Computed values

According to PBE0, a neutral vacancy on the Ti sublattice (6-fold site) in BNT [R3, no. 146] (30-atom cell) (remark: doubtful) has a calculated largest eigenvalue gap in the neighborhood of the Fermi level of 2.561 eV. Experimentally, undoped Bi0.5Na0.5TiO3 (rhombohedral perovskite, R3c) has a band gap of 3.3 eV.

According to HSEsol, AlGa5P6 [P3m1, no. 156] has a calculated largest eigenvalue gap in the neighborhood of the Fermi level of 2.080 eV and a calculated E_gap (HOMO-LUMO) of 2.080 eV.

According to HSE06, ordered Mg0.5Zn0.5O [Cmmm, no. 65] has a calculated largest eigenvalue gap in the neighborhood of the Fermi level of 3.749 eV and a calculated E_gap (HOMO-LUMO) of 3.749 eV. Measurements on Mg0.5Zn0.5O (alloy) find a band gap of 4.5 eV (film, metastable solid solution).

At the optB86b-vdW level, a sheet of ordered InSe0.5S0.5 shows a calculated largest eigenvalue gap in the neighborhood of the Fermi level of 1.764 eV and a calculated E_gap (HOMO-LUMO) of 1.764 eV.